First-principles data

Formula  Symmetry  System  Functional  Remark  Result  experimental value
Au3Co2FeO6  C2/m  -  r²SCAN+U  -  volume 11.5 Å3/atom  -
delafossite CuFeO2  R-3m  temperature: 300  Boltzmann equation in r²SCAN+rVV10  without scattering by spins  isotropically averaged lattice contribution to the thermal conductivity at 300 K (vdW-corrected r2SCAN) 18.4 W m-1 K-1; lattice thermal conductivity along the least conductive direction at 300 K (BTE, r2SCAN) 14.35 W m-1 K-1; anisotropy factor κ_lat(max)/κ_lat(min) at T = 300 K from the BTE with the r2SCAN meta-GGA 1.84  thermal conductivity = 6 W/(m K) (304 K)
C4Hf3Lu  Cmmm  -  r²SCAN  -  volume 12.9 Å3/atom  -
barium platinate(001) slab  Pnma  -  r²SCAN  -  surface energy 0.59 J/m²  -